crystal, symmetry, system, theory, remark, mean atomic volume [Å³ per atom], experiment
In1 Li1 Se1 Te1, P3m1, -, MACE-MPA-0 (machine-learned potential), -, 24.7, -
tungsten molybdenum oxide W2MoO9, Cmmm, -, DFT-PBE, -, 15.4, -
CuZnO2, P-4m2, +2% biaxial strain in the (001) plane, PET-OMat-S (machine-learned potential), -, 12.0, -
Ta3Nb4N7, C2/m, at 3 GPa, DFT-PBEsol, -, 10.4, -
Sr2HfTiO6, P4/mmm, -, PET-MAD-S 1.6+D3(BJ) (machine-learned potential), -, 12.8, -
Ge2 N8 Si1 Zr3, Pm, -, PET-OMat-S (machine-learned potential), -, 14.6, -
barium zirconium titanium oxide Ba3ZrTi2O9, P4mm, pressure: 20 GPa, DFT-PBEsol, -, 12.1, -
hafnium titanium oxide Hf3TiO8, P4/mmm, pressure: 20 GPa, PET-MAD-S 1.6 (machine-learned potential), -, 9.7, -
tantalum tungsten silicide TaWSi4, Cmmm, -, DFT-r2SCAN, -, 13.9, -
Ga2PSb, P-4m2, -, DFT (LDA), -, 23.6, -
ScGeSbTe4, Cmme, -, revPBE, -, 32.3, -
aluminum phosphide AlP, P-6m2, -, rev-vdW-DF2, -, 20.7, -
Lu2 S1 Se2, P-6m2, -, DFT-PBE, -, 28.3, -
cesium gold cobalt fluoride Cs2AuCoF6, Fm-3m, -, PET-OMat-S (machine-learned potential), -, 17.4, -
O2 Si1, Ima2, -, non-SCC DFTB (tight binding), -, 16.8, "O2 Si1 (P3221): volume 12.58 Å³/atom (298 K, diffraction)"
Co3Cu3Al2, Fmmm, -, EAM (force field), -, 12.8, -
indium gallium nitride InGa5N6, Cm, -, DFT-PBE, -, 12.4, -
2H-SnS2, -, -, PET-MAD-S 1.6+D3(BJ) (machine-learned potential), -, 22.9, -
NiHf2 intermetallic, Fm-3m, -, DFT-PBEsol, -, 19.2, NiHf2 (I4/mcm): volume 17.95 Å³/atom (diffraction)
TaNbMn2Ru4, R-3m, -1% biaxial strain in the (0001) plane, DFT-PBE, -, 14.7, -
Cd3STe2, Cm, -, DFT-PBE, -, 32.3, -
lanthanum platinum oxide La2PtO4, I4/mmm, -, MACE-MPA-0 (machine-learned potential), -, 15.5, -
TiAl intermetallic, P-6m2, pressure: 12 GPa, RPBE, -, 15.5, -
Tm3Eu2Pt3, P63/mcm, -, PBE+U, -, 24.7, -
MnAu2, I4/mmm, -1.5% biaxial strain in the (001) plane, DFT-PBEsol, -, 16.1, -
silver chloride Ag2Cl, P-3m1, -, PBE+D3+SOC, -, 19.3, -
LaAlO3, Imma, +3.6% biaxial strain in the (001) plane, MACE-MPA-0+D3(BJ) (machine-learned potential), -, 11.5, unstrained LaAlO3 (Pm-3m): volume 11.08 Å³/atom (diffraction)
Cu2InAlO4, P-3m1, at 4.5 GPa, DFT-PBE, -, 11.8, -
sodium iron arsenide NaFeAs, P4/nmm, "biaxial ε_∥ = +1.2%, (001) plane", optB88-vdW, -, 17.6, -
MnP-type NiSi, Pnma, pressure: 4 GPa, PET-OMAD-S (machine-learned potential), -, 11.6, NiSi (Pnma) at ambient pressure: volume 12.09 Å³/atom (diffraction)
CoNi4Cu5 intermetallic, P-6m2, "biaxial ε_∥ = -0.75%, (0001) plane", DFT-PBE, doubtful, 11.2, -
S1 Se1 Sn1 Zn1, P-6m2, -, optB88-vdW, -, 30.6, -